CuRhAsO6 in Cc | r²SCAN+U | net magnetic moment μ: 0.00 Bohr magnetons per atom
YMg2Pt2 in I4/mmm | r²SCAN | formation energy from the elements: -0.93 eV per atom
CaCu5-type SrCu5 in P6/mmm | r²SCAN | L*: 82 | a*: 0.00 | b*: 6 | C* value in CIELAB color space: 6
tetragonal Ag₃Te₂ in P4mm | r²SCAN+rVV10 | calculated electronic band gap E_g with SOC included: 0.00 eV
monoclinic Mn₃Ga₄ in C2/m | r²SCAN | cell volume per atom: 15.2 Å³/atom
Rb3NpV2Se6 in C2/m | r²SCAN+rVV10 | number of electrons in occupied 4p states per Rb atom: 6.0 | DOS-weighted average of E − E_F over occupied Rb 4p states: -11.70 eV | number of electrons in occupied 6d states per Np atom: 2.3 | number of electrons in occupied 5f states per Np atom: 4.0 | DOS-weighted average of E − E_F over occupied Np 5f states: -0.93 eV | number of electrons in occupied 3d states per V atom: 3.6
MgTaNbO6 in P-31c | r²SCAN | energy offset between the first and second valence bands: 0.00 eV
tetragonal RbPbIBr₂ in P4/mbm | r²SCAN+rVV10 | ⟨q_Bader⟩(Rb): 0.88 e | ⟨q_Bader⟩(Pb): 1.14 e | ⟨q_Bader⟩(I): -0.64 e | ⟨q_Bader⟩(Br): -0.69 e
tetragonal YMg₄Zn₂ in P4₂/mnm | r²SCAN | Bader volume averaged over Y sites: 19.8 Å3 | Bader volume averaged over Mg sites: 9.0 Å3 | Bader volume averaged over Zn sites: 44.7 Å3
cubic Sc₆Al₂C in Fm3̄m | r²SCAN | net magnetic moment μ: 0.00 Bohr magnetons per atom
NdIrP in I41md | r²SCAN | volume-specific absorption cross-section σ_abs/V of a small sphere in H₂O (400–700 nm): 18 μm²/μm³ | volume-specific absorption cross-section σ_abs/V of a small sphere in H₂O (700–1350 nm): 6.0 μm²/μm³
tetragonal Sr₂RhPd₃Sn₄ in P4̄m2 | r²SCAN | formation energy from the elements: -0.72 eV per atom
tetragonal Ca₄Sn₂N in I4₁/amd | r²SCAN | number of electrons in occupied 5s states per Sn atom: 1.7 | DOS-weighted average of E − E_F over occupied Sn 5s states: -7.41 eV | number of electrons in occupied 5p states per Sn atom: 3.7 | DOS-weighted average of E − E_F over occupied Sn 5p states: -2.12 eV | number of electrons in occupied 2p states per N atom: 4.9 | DOS-weighted average of E − E_F over occupied N 2p states: -2.46 eV
tetragonal Rh₂IrPt₉ in P4/mmm | r²SCAN | shortest Ir–Pt bond length: 2.76 angstrom | Pt–Pt nearest-neighbor distance: 2.76 angstrom | shortest Rh–Pt bond length: 2.76 angstrom
hexagonal GdMgPt in P6̄2m | r²SCAN | magnetic polarization J: 1.36 T | spin polarization P at the Fermi energy: 27 % [experiment: saturation moment per atom 2.407 μB (saturation magnetization)]
tetragonal Sc₅Zr₄Zn in P4/mmm | r²SCAN | magnetic polarization J: 0.003 T | spin polarization P at the Fermi energy: -18 %
orthorhombic Y₂NiSb in Pnma | r²SCAN | Ni–Ni nearest-neighbor distance: 2.48 angstrom | shortest Ni–Sb bond length: 2.60 angstrom | shortest Y–Ni bond length: 2.70 angstrom
Mn2Ni9Al in P4/mmm | r²SCAN | cell volume per atom: 11.1 Å³/atom
monoclinic RbTl₂VBr₈ in P2/m | r²SCAN+rVV10 | cell volume per atom: 32.1 Å³/atom
Zr2RhGa3 in Cm | r²SCAN | incompressibility: 136 GPa
PbSe in P63/mmc | r²SCAN+rVV10 | shortest Pb–Se bond length: 2.97 angstrom
triclinic PdC₈O₂N₂H₁₀I₂ in P1̄ | r²SCAN+rVV10 | formation energy from the elements: -0.16 eV per atom
Na2YPuO6 in R3 | r²SCAN | calculated electronic band gap: 2.15 eV
orthorhombic Y₂Co in Pnma | r²SCAN | formation energy from the elements: 0.04 eV per atom